Computed values

## PtNi₃ (space group C2/m, No. 12)
PBE results
density of states within about 0.2 eV of the Fermi level: 1.646 states/eV per atom
spin polarisation near the Fermi level: -68.58 %
largest spin moment on one atom: 0.702 μB

## CoTi (space group Pm-3m)
WC results
remark: doubtful
net magnetic moment: 0.32 μB/atom

## InSn₂NbO₆ (space group P4/mmm, No. 123)
PBEsol results
volume: 13.6 Å³/atom

## K₂HgO₂ (space group I4/mmm, No. 139)
MACE-MPA-0 (machine-learned potential) results
formation energy: -1.18 eV/atom

## SiGe (space group I4̄m2, No. 119)
PBE results
volume: 17.2 Å³/atom

## rock-salt ScN (space group Fm3̄m, No. 225)
PET-OMat-S+D3(BJ) (machine-learned potential) results
bulk modulus: 203 GPa
experimental value: bulk modulus 221 GPa (powder, synchrotron XRD in a diamond anvil cell to 53.9 GPa)

## InAl₅P₆ (space group Cm, No. 8)
GFN1-xTB (tight binding) results
bulk modulus: 69 GPa

## SrCaTi2O6 (space group P4mm), +2.4% biaxial strain in the (001) plane
rigid-ion Morse (force field) results
remark: doubtful
energy relative to the unstrained cell: 11.03 meV/atom
mean in-plane stress, positive in tension: 6.023 GPa

## InAl₄N₅ (space group R3m, No. 160)
LAK results
hole mass (harmonic mean over directions): 0.804 m_e

## Li₂PbNSb (space group P4/mmm, No. 123)
PET-OMAD-S (machine-learned potential) results
elastic constant C44: 11.51 GPa

## InGa₂P₃ (space group I4̄m2, No. 119)
HSE06@PBE results
calculated band gap: 2.02 eV

## HfMoO₅ (space group Cm, No. 8), Cm atomic arrangement with 71% mixed pairs
PBEsol results
volume: 14.1 Å³/atom